How well do first-principles methods describe AgCrP2S6 (P2/c)?

Highest zone-center phonon (calculated without LO-TO splitting)
- calculated, r²SCAN+rVV10: 659 cm⁻¹
- measured: 656.8 cm⁻¹ (Raman scattering)
- measured: 654.3 cm⁻¹ (300 K, Raman scattering)

Volume
- calculated, r²SCAN+rVV10: 20.27 Å³/atom
- calculated, PBE: 23.87 Å³/atom
- calculated, r2SCAN: 21.41 Å³/atom
- measured: 20.32 Å³/atom (diffraction)

Band gap
- calculated, PBE: 1.37 eV
- calculated, r²SCAN+rVV10: 1.51 eV
- calculated, r2SCAN: 1.58 eV
- calculated, HSE06: 2.23 eV
- measured: 1.32 eV (optical gap, 300 K, absorption onset from transmission and reflection)